optB88-vdW predicts that TiS2 [P6_3mc] (on the lattice of SnS2) has a calculated Eg of 0.15 eV. As measured, unstrained TiS2 (1T, P-3m1) has a band gap of 0.17 eV.
LDA predicts that Na2S [P63/mmc] (at 2 GPa) has an atomic volume of 18.0 Å³ per atom. In experiments on Na2S (Fm-3m) at ambient pressure, the volume is 23.39 Å³/atom (diffraction).
PBEsol gives Na2PdC2 [P-3m1] a frequency of the lowest Γ-point optical mode (negative values denote imaginary frequencies) of 88.94 cm^-1.
PET-OMAD-S (machine-learned potential) predicts that Ti4MoN5 [R-3m] (+3% uniaxial strain along [0001]) has a total energy per atom referenced to zero strain of 6.255 meV per atom and a uniaxial stress (+ tensile, − compressive) of 7.378 GPa.
PBE gives Hg2CrGe2 [Imm2] a D(E) averaged from about 0.2 eV below to about 0.2 eV above EF of 0.349 states/eV per atom, a near-EF spin polarization of 20.69 % and a largest on-site spin moment of 3.651 μB.
r2SCAN gives PdNi3Si4 [Pm] an atomic volume of 12.6 Å³ per atom.
PBE+U gives SrCrSbO4 [Pnma] an atomic volume of 17.1 Å³ per atom.
r2SCAN predicts that PbSnSb2 [R3m] (remark: doubtful: so small a gap may close between the k-points) has a calculated Eg of 0.02 eV.
PBE predicts that InScSi2O7 [C2] has a frequency of the lowest Γ-point optical mode (negative values denote imaginary frequencies) of 118.2 cm^-1.
rev-vdW-DF2 predicts that Ge4SSe3 [Pm] (-2.4% biaxial strain in the (001) plane, other dimensions held) (remark: doubtful: the gap is so narrow that the bands may be inverted) has a conduction-band effective mass of 0.20 m_e.
PBEsol predicts that Sb4Al2N3As3 [P3m1] has an E_form of 0.15 eV per atom.
PBEsol+D3(BJ) predicts that cubic CsO4Cl [F-43m] has a frequency of the lowest Γ-point optical mode (negative values denote imaginary frequencies) of 79.34 cm^-1.
SCAN predicts that TaNbCN [P-6] has a calculated Eg of 0.00 eV.
PBE+U gives Eu2Pt2Sn [P4/mbm] an E_form of -0.78 eV per atom.
PBE predicts that TiSi2C3 [I-4m2] (+1% biaxial strain in the (001) plane) (remark: doubtful) has a static dielectric constant κ of 16.3.
PBEsol predicts that InF3 [R-3c] has a density of 4.750 g/cm³, a mean nearest-neighbor separation of 2.084 Å and an average In-site bond length (6 nearest neighbors) of 2.084 Å. In experiments on it, the density is 4.39 g/cm³ (hexagonal, 298 K).
SevenNet-l3i5 (machine-learned potential) predicts that K2BiNbO6 [Fm-3m] has an atomic volume of 14.3 Å³ per atom.
PBE predicts that La3ScGe3 [P-6m2] (at 3 GPa) has an atomic volume of 27.8 Å³ per atom.
LDA gives WSeO6 [P6/mmm] (remark: doubtful) a D(E) averaged from about 0.4 eV below to about 0.4 eV above EF of 0.220 states/eV per atom.
PBE gives LaNbO4 [P-4m2] a calculated Eg of 1.38 eV. Experiment gives LaNbO4 (monoclinic fergusonite, C2/c) a band gap of 4.35 eV (powder, UV-vis diffuse reflectance).
PBE gives a two-dimensional crystal of ordered W0.5Mo0.5O3 (+1.2% uniaxial strain along a shortest lattice vector) a total energy per atom referenced to zero strain of 1.154 meV per atom and a 2D uniaxial stress σ (positive in tension) of 1.997 N/m.
SCC-DFTB (tight binding) gives R8 Si [R-3] (remark: without LO-TO splitting) a highest phonon wavenumber at q = 0 (without LO–TO splitting) of 484 cm^-1. As measured, Si (diamond cubic, Fd-3m) has a highest zone-centre phonon of 520.4 cm⁻¹ (Raman spectroscopy).
PBEsol predicts that Ga3Al2Sb3Bi2 [R3m] (-1% biaxial strain in the (0001) plane) has an atomic volume of 29.5 Å³ per atom.
PBE gives AuAgSn3 [C2] (remark: doubtful) a D(E) averaged from about 0.2 eV below to about 0.2 eV above EF of 0.451 states/eV per atom.
LDA predicts that InGaAlP3 [P3m1] has a hole effective mass (harmonic mean over directions) of 0.238 m_e.
PBE predicts that InAl2Bi3 [I-4m2] (remark: doubtful) has a Voigt–Reuss–Hill shear modulus of 19.26 GPa, a polycrystalline Young's modulus (Hill) of 49.12 GPa, an elastic stiffness constant C11 of 65.38 GPa, an elastic stiffness constant C12 of 17.00 GPa, an elastic stiffness constant C13 of 27.01 GPa and an elastic stiffness constant C33 of 54.75 GPa.
PBE predicts that corundum V2O3 [R-3c] (remark: doubtful) has a D(E) averaged from about 0.2 eV below to about 0.2 eV above EF of 0.264 states/eV per atom and a near-EF spin polarization of 30.08 %.
SevenNet-l3i5 (machine-learned potential) predicts that ordered Rb0.5Li0.5TaO3 [P4/mmm] has a bulk elastic modulus of 191 GPa.
PBE gives CaCdSn2 [Amm2] a D(E) averaged from about 0.2 eV below to about 0.2 eV above EF of 0.391 states/eV per atom and a Fermi velocity averaged over the Fermi surface of 6.859 10⁵ m/s.
PBEsol gives PbCdSe2 [P3m1] a cell length a of 4.313 Å, a c lattice constant of 8.097 Å, a density of 6.079 g/cm³ and a mean nearest-neighbor separation of 2.699 Å.
r2SCAN+D4 gives In2Al2N3Sb [P3m1] (remark: doubtful: it includes the strain energy of another functional's geometry) an E_form of -0.65 eV per atom.
PBEsol predicts that FeCo2Ni [Pmmm] has a net magnetic moment μ of 1.58 μ_B/atom.